Simulation summary

Q: What does hybrid DFT (HSE06) give for Y2Se2Te (I-4m2) (at 6 GPa) (remark: doubtful: the step to a band edge, which was taken from another method's bands, may not hold here)?
A: The calculated VBM–CBM gap is 0.63 eV.

Task: estimate the DFT (r2SCAN) result for monoclinic MoV$_3$O$_8$ (C2/m).
Answer: minimum first-shell coordination distance d$_{min}$ of V 1.930 Å and largest V–ligand distance in the first coordination shell 1.978 Å

Q: What does DFT (PBE) give for CuFe7C2 (P4/mmm) (-1.5% biaxial strain in the (001) plane, other dimensions held)?
A: The density of states at the Fermi level is 0.526 states/eV per atom, the spin polarisation in the vicinity of the Fermi level is -24.70 % and the largest single-site spin moment (m$_{max}$) is 2.892 Bohr magnetons.

Task: estimate the GFN1-xTB (tight binding) result for rutile TiO2 (P42/mnm) (+1.5% biaxial strain in the (001) plane) (remark: without LO-TO splitting).
Answer: highest-frequency Γ mode without LO–TO splitting 640 cm^-1
Measurements on unstrained TiO2 (rutile, P42/mnm) find a highest zone-centre phonon of 826 cm⁻¹ (Raman).

Q: What does DFT (PBE) give for hexagonal Y$_3$Co$_6$NiC$_2$ (P6$_3$/mmc)?
A: The volume per atom is 12.8 Å3/atom.

Task: estimate the DFT (LDA) result for orthorhombic BaSrHfTiO$_6$ (Pmm2) (-1.5% biaxial strain in the (001) plane).
Answer: static dielectric constant 38.9

Q: What does AM05 give for PtNi3Al4 (P4/mmm) (remark: doubtful: it includes the strain energy of another functional's geometry)?
A: The E$_f$ is -0.71 eV/atom.

Q: What does WC give for orthorhombic In$_2$AlSbAs$_2$ (Imm2)?
A: The arithmetic mean of the Voigt and Reuss shear moduli is 27.60 GPa, the Young's modulus E in the Hill approximation is 70.93 GPa, the Hill-averaged Poisson ratio is 0.285, the Vickers hardness predicted by an empirical model is 4.167 GPa, the longitudinal sound speed in the polycrystalline material is 4.255 km/s and the S-wave velocity of the polycrystalline material is 2.333 km/s.

Q: What does r²SCAN+SOC give for ZnTiAg2 (Fm-3m)?
A: The volume per atom is 16.1 Å3/atom.

Q: What does rev-vdW-DF2 give for orthorhombic plumbous bromide (PbBr$_2$) (Cmce) (-0.5% biaxial strain in the (001) plane)?
A: The a-axis length is 4.438 Å, the cell length b is 7.504 Å, the lattice parameter c is 13.06 Å, the crystal density is 5.606 g cm⁻³, the mean nearest-neighbour distance is 3.048 Å and the minimum first-shell coordination distance d$_{min}$ of Pb is 3.048 Å.
In the lab, unstrained PbBr2 (Pnma) shows a density of 6.66 g/cm³ (298 K).

Q: What does BKS (force field) give for tetragonal silicon(IV) oxide (SiO$_2$) (I4$_1$/amd) (-2.4% uniaxial strain along [100], other dimensions held) (remark: without LO-TO splitting)?
A: The highest-frequency Γ mode without LO–TO splitting is 1080 cm^-1.
When unstrained SiO2 (rutile (stishovite), P42/mnm) is measured, the highest zone-centre phonon is 967 cm⁻¹ (Raman scattering).

Q: What does DFT (PBEsol) give for monoclinic Pd$_2$Ag$_7$Cu$_3$Sn$_4$ (Pm) (-1.2% uniaxial strain along [001])?
A: The largest Pd–ligand distance in the first coordination shell is 3.086 Å and the mean lateral strain ε$_{lat}$ is 0.464 %.